Computed values

| formula | space group | system | theory | result | measured |
|---|---|---|---|---|---|
| MgCd3Te4 | I-42m | -0.75% biaxial strain in the (110) plane | DFT-r2SCAN | calculated Eg (direct) 1.615 eV | - |
| HfTiS2Se2 | P-3m1 | +1% biaxial strain in the (0001) plane | r²SCAN+rVV10 | average DOS within approximately ±0.2 eV of the Fermi level 0.209 states/eV per atom | - |
| C6H4N2Se | P2_1/c | at 6 GPa | PET-OMAD-S+D3(BJ) (machine-learned potential) | volume per atom 9.0 Å³/atom | C6H4N2Se (P21/c) at ambient pressure: volume = 12.63 Å³/atom (291 K, diffraction) |
| Li3ErBi2 | P-3m1 | - | PBEsol+SOC | net magnetization 0.40 μB/atom | - |